Computed values

1. Pb1 S4 Sr3 (space group Pmmm): DFT-PBEsol static εr 27.4
2. Ba2 Cr1 O6 Sb1 (space group Fm-3m): HISS largest local spin magnetic moment μ_spin 2.636 Bohr magnetons
3. Ca3 Cl2 I1 In3 S3 (space group Cm): r2SCAN+rVV10 average bond length from Cl to its 3 closest atoms 2.740 Å, average bond length from I to its 3 closest atoms 3.115 Å
4. Ba1 Cu1 Se3 Y1 (space group Cmcm), (001) in-plane biaxial strain of -2%: DFT (r2SCAN) static εr 14.3
5. Bi5 Ga4 In2 P1 (space group P3m1): SevenNet-l3i5+D3(BJ) (machine-learned potential) (remark: without LO-TO splitting) highest Γ-point phonon frequency 337 cm-1
6. Ac1 Ag1 O1 Te1 (space group P4/nmm): MS2 hole effective mass (harmonic mean over directions) 0.352 m0
7. lonsdaleite Si, +0.5% uniaxial deformation along [0001]: DFT (LDA) (remark: without LO-TO splitting) highest Γ-point phonon frequency 507 cm-1 [observed: unstrained Si (4-layer polytype, P63/mmc): highest zone-centre phonon = 516 cm⁻¹ (powder, Raman at room temperature)]
8. ordered Mg0.5Zn0.5O (space group R3m), (0001) in-plane biaxial strain of +1%: rigid-ion Morse (force field) atomic volume 12.0 A^3/atom